{"formula": "hexagonal AlAgY (11-20) surface", "sg": "#187", "case": "4.6 Å thin film", "xc": "r2SCAN", "remark": "doubtful: the cells may differ in a second way, such as a distortion that only some of them made, so their differences needn't come from the stated change", "surface energy [J/m²]": 1.36}
{"formula": "triclinic CdGe2O5 (010) surface", "sg": "#2", "case": "9.9 Å thin film", "xc": "HSE06", "surface energy [J/m²]": 1.15}
{"formula": "monoclinic MoCaO4", "sg": "#12", "xc": "DD-r2SCANH", "calculated widest gap near the Fermi level [eV]": 7.342, "calculated gap between filled and empty levels [eV]": 7.342, "measured": "MoCaO4 (tetragonal scheelite, I41/a): band gap 4.5 eV (single crystal, optical absorption)"}
{"formula": "orthorhombic RePuB2", "sg": "#62", "xc": "PBEsol", "lattice constant a [Å]": 5.658, "lattice constant b [Å]": 5.323, "lattice constant c [Å]": 6.441}
{"formula": "rhombohedral Al2In3PSb4 (11-20) surface", "sg": "#160", "case": "6.6 Å thin film", "xc": "r2SCAN", "mean distance to the nearest neighbour [Å]": 2.634, "distance between the film's outermost nuclei [Å]": 5.239, "shortest distance between two atoms [Å]": 2.307}
{"formula": "monoclinic Pd3IrGe2Si2", "sg": "#6", "case": "Sn_Ge center (site 1 of 2), site fraction 1/8", "xc": "r2SCAN", "density of states within about 0.4 eV of the Fermi level [states/eV per atom]": 0.242}
{"formula": "orthorhombic Al8NiTa2Nb", "sg": "#69", "xc": "PBEsol", "calculated band gap [eV]": 0.00}
{"formula": "cubic Mn8Be6Si6O24SeS", "sg": "#195", "xc": "PBEsol", "remark": "not the ground state", "volume [Å³ per atom]": 12.3}
{"formula": "Zn2AlTe4", "sg": "P-42m", "case": "Ni substituting for Zn, 1 in 8", "xc": "PET-OMat-S (machine-learned potential)", "substitution energy [eV]": 0.99}
{"formula": "Ti7VC4", "sg": "R3m", "xc": "r2SCAN+SOC", "energy of formation [eV per atom]": -0.75}
{"formula": "cubic Pt7Mg", "sg": "#225", "case": "Fe_Pt center (next to 12 Pt), 14.3% Fe doping", "xc": "PBEsol", "density of states within about 0.4 eV of the Fermi level [states/eV per atom]": 0.850, "spin polarisation near the Fermi level [%]": -11.98, "net spin moment of the cell [μB]": 4.104, "largest spin moment on one atom [μB]": 3.193}
{"formula": "Ba3Ru4Ga4", "sg": "I-42m", "case": "neutral Ru vacancy, 33-atom cell, from the pure elements", "xc": "r2SCAN", "defect formation energy [eV]": 0.29}